First-principles data

monoclinic ordered Bi2Se1.5Te1.5 (No. 6), (001) in-plane biaxial strain of +1.5%, no out-of-plane cell relaxation by PBE+D3 (remark: doubtful: the k-points may have missed a band edge, or a crossing of bands) → electron effective mass 0.13 mₑ
PdNiAgIn2 (P3m1) by MACE-MPA-0 (machine-learned potential) → volume per atom 19 Å^3/atom
rhombohedral NbLiO3 (No. 146), ordering with R3 symmetry, 43% of pairs unlike by TPSS (remark: doubtful: it includes the strain energy of another functional's geometry) → ΔEf -2.3 eV atom⁻¹ [experiment: NbLiO3 (rhombohedral, R3c): formation enthalpy = -1342 kJ/mol (powder, 298 K, oxide melt solution calorimetry with thermochemical cycle)]
CsCl-type AuLu, in the unit cell of YAu by PBEsol → compression modulus 80 GPa
orthorhombic SnHf2SiO8 (No. 35) by MACE-MPA-0 (machine-learned potential) → volume per atom 11 Å^3/atom
orthorhombic ordered Zr0.25Ti0.75O2 (No. 47) by PBE → calculated VBM–CBM gap 1.8 eV
trigonal Al4TeSeS2 (No. 156), uniaxially strained by +1% along [11-20] by PBE+D3(BJ) → volume per atom 24 Å^3/atom
hexagonal NbP (No. 187), +1.5% (0001) biaxial strain by PET-OMAD-S (machine-learned potential) (remark: without LO-TO splitting) → ω_max(Γ) 359 cm-1 [experiment: unstrained NbP (non-centrosymmetric body-centred tetragonal (NbAs type), I41md): highest zone-centre phonon = 389.2 cm⁻¹ (single crystal, 300 K, polarized micro-Raman)]
orthorhombic Cu3Ba2YO7 (No. 47), +0.5% (001) biaxial strain by PBEsol → volume per atom 13 Å^3/atom [experiment: unstrained Cu3Ba2YO7 (Pmmm): volume = 13.25 Å³/atom (diffraction)]
monoclinic Cu2AgCo (No. 12) by PBE → magnetic moment 0.4 Bohr magnetons per atom
GeS (R3m), -4.5% biaxial strain in the (0001) plane, other dimensions held by PBEsol (remark: doubtful; without LO-TO splitting) → ω_max(Γ) 123 cm-1
Nb4Te3SSe4, sheet, +3.2% uniaxial strain along a shortest lattice vector, other dimensions held by MACE-MPA-0 (machine-learned potential) → elastic strain energy 1.321 meV atom⁻¹, σ2D (uniaxial, tensile positive) 0.864 N/m
tetragonal SnMgS2 (No. 129), pressurized to 4 GPa by optB88-vdW → electron effective mass 0.46 mₑ
B2 ZrCu by SCAN → DOS within ~0.2 eV of EF 1.414 states/eV per atom, Fermi velocity averaged over the Fermi surface 2.792 10⁵ m/s
ZrTe2, free-standing 2D crystal by HSEsol (remark: doubtful: this k-mesh is coarse for a metal) → work function φ 5.0 eV
CdBrI, free-standing 2D crystal by PBE0@PBE → calculated minimum direct band gap 4.323 eV
hexagonal MnP2O7 (No. 176), FM state by PBEsol → volume per atom 12 Å^3/atom
InGaAl2O6 (R3) by PBEsol → compression modulus 206 GPa
rhombohedral Mg2AsBr (No. 166), -0.5% (10-10) biaxial strain by PBE → elastic strain energy 0.208 meV atom⁻¹, mean biaxial stress (tension positive) -0.278 GPa
monoclinic Li6S2HI (No. 5), (001) in-plane biaxial strain of +3%, no out-of-plane cell relaxation by PBEsol → calculated VBM–CBM gap 3.0 eV
orthorhombic AlLuO3 (No. 74), applied [100]–[010] shear of +1.5% by r2SCAN → mh* (harmonic average over directions) 1.104 mₑ, elastic strain energy 0.673 meV atom⁻¹, shear component of the stress tensor 1.485 GPa
SiO2 (P1) by B3LYP → calculated VBM–CBM gap 7.7 eV [experiment: SiO2 (phase not stated): band gap = 9.0 eV (300 K)]
trigonal Mn2ScSb2 (No. 164) by PET-OMat-S (machine-learned potential) → compression modulus 37 GPa
orthorhombic ScLiSTe (No. 25) by PBE (remark: without LO-TO splitting) → ω_max(Γ) 386 cm-1